1. Na2TaNbO6 (sodium tantalum niobium oxide) (No. 123): PBE0@PBE computed smallest direct gap 4.503 eV
2. La2YAlO6 (lanthanum yttrium aluminum oxide) (No. 12), on the lattice of La2ScAlO6: mBJ computed band gap 4.4 eV
3. perovskite RbMnF3 (Pm-3m), +1% biaxial strain in the (001) plane: AM05 max. atomic spin moment ms 4.513 Bohr magnetons, strain energy Es 1.232 meV per atom, average in-plane stress (tensile positive) 1.167 GPa
4. FeS (iron sulfide) (No. 194): PET-OMat-S (machine-learned potential) (remark: doubtful: it relaxed to a cell whose proportions differ from the given one's by over 8%) volume 14 Å³/atom [measured: FeS (P-62c): volume = 15.08 Å³/atom (294 K, diffraction)]
5. Ag-Cu-In compound Ag3CuIn4 (No. 25): r²SCAN lattice parameter along the a axis 3.142 Å, b lattice parameter 8.772 Å, unit cell dimension c 5.915 Å, mass density 8.621 g/cm^3, average nearest-neighbor distance 2.817 Å, shortest In–neighbor distance in the first coordination shell 2.755 Å
6. LaAgV2O6 (lanthanum silver vanadium oxide) (No. 123), at 2 GPa: GGA-PBE magnetization M 0.2 μB/atom
7. Ba2ZrSnS6 (barium zirconium tin sulfide) (No. 123): MACE-MPA-0 (machine-learned potential) (remark: without LO-TO splitting) highest-frequency Γ mode without LO–TO splitting 338 cm⁻¹
8. AlNbO4 (aluminum niobium oxide) (No. 115): HSEsol computed smallest direct gap 3.433 eV
9. Mo2SSe3 (P2/m), +1.5% shear strain between [010] and [001]: PBE+D3(BJ) strain energy Es 0.303 meV per atom, shearing stress (τ) 0.339 GPa
10. YV3O6 (R3): PET-OMat-S (machine-learned potential) elastic constant C44 54.18 GPa
11. Hf5CN4 (No. 166), +1.5% biaxial strain in the (0001) plane: GGA-PBE volume 12 Å³/atom
12. Li3GaAs2Mo2O14 (No. 2): GGA-PBE mass density 4.182 g/cm^3, average nearest-neighbor distance 1.801 Å, lattice parameter along the a axis 5.289 Å, b lattice parameter 5.509 Å, unit cell dimension c 9.716 Å, mean distance between the gallium site and the 6 closest atoms 1.995 Å
13. TaTiAl6 (C2/m): PET-MAD-S 1.6 (machine-learned potential) formation energy per atom -0.4 eV per atom
14. α-cristobalite GeO2 (No. 92): GGA-PBEsol relative energy vs. the P63/mmc polymorph -156.9 meV per atom
15. L10 CuNi, +4.5% biaxial strain in the (100) plane: r²SCAN min. optical phonon freq. at Γ (imag. as negative) 165.5 cm⁻¹
16. CdS (P3m1), -3% biaxial strain in the (0001) plane: GGA-PBEsol volume 24 Å³/atom [measured: unstrained CdS (F-43m): volume = 24.81 Å³/atom (diffraction)]